[WC] Ca2F3Cl (R3m, No. 160) (remark: doubtful): harmonic mean of the directional hole effective masses = 1.944 m_0
[GGA-PBE] Ga4NPAs2 (I-4, No. 82), point defect Si_{N}, 1 out of 4 (remark: doubtful: it includes the strain energy of another functional's geometry): substitutional energy = 1.18 eV
[PET-MAD-S 1.6+D3(BJ) (machine-learned potential)] Hf2SeS3 (Cm, No. 8): K_0 = 36 GPa
[GGA-PBE] (100)-oriented ZrHfO4 surface (Pmmn, No. 59), 8.9 Å thin film (remark: doubtful: it includes the strain energy of another functional's geometry): specific surface energy = 1.36 J/m^2
[GGA-PBEsol] LaLuB12 (Fm-3m): calculated electronic band gap = 0.00 eV
[GGA-PBEsol] Ru8Ge2BP (I4mm, No. 107): formation enthalpy = 0.02 eV per atom
[GGA-PBE] (100)-oriented Ca2Sr2SiGe surface (Pmn2_1, No. 31), 9.8 Å thin film: valence band maximum below the vacuum level = 2.82 eV
[GFN1-xTB (tight binding)] TiSeS (P-3m1, No. 164), point defect v_{S}^{0}, 24 atoms/cell (remark: doubtful: it relaxed to a cell whose proportions differ from the given one's by over 8%): electronic DOS in a window of about ±0.4 eV centered on the Fermi energy = 0.990 states/eV per atom
[GGA-PBE] Nb2TiHf3N6 (C2/m, No. 12): electronic DOS in a window of about ±0.4 eV centered on the Fermi energy = 0.369 states/eV per atom
[MACE-MPA-0 (machine-learned potential)] (101)-oriented TiSb2 surface (I4/mcm, No. 140), 11.0 Å thin film: specific surface energy = 0.81 J/m^2
[r²SCAN+rVV10] C (R-3m), sheet, 1 layer: cleavage energy = 0.32 J/m^2
[GGA-PBEsol] (100)-oriented Al2GaP2N surface (Imm2, No. 44), 5.4 Å thin film: average nearest-neighbor distance = 2.119 angstrom, vertical distance between the film's topmost and bottommost nuclei = 4.336 angstrom, minimum distance between any two atoms = 1.877 angstrom
[r²SCAN+D3(BJ)] alpha-NaAlO2 (R-3m), Ge substituting for Al, 1 in 16: substitutional energy = 6.75 eV
[LDA] (010)-oriented NbTiSi2 surface (Cmmm, No. 65), 4.5 Å thin film: calculated electronic band gap = 0.00 eV
[GGA-PBE] (100)-oriented CuZrSiAs surface (P4/nmm, No. 129), 3.6 Å thin film: calculated electronic band gap = 0.00 eV
[PET-OMAD-S (machine-learned potential)] Li15Si4 (I-43d, No. 220): formation enthalpy = -0.24 eV per atom; vs observed: formation enthalpy -436 kJ/mol (by scanning calorimetry of its transformation)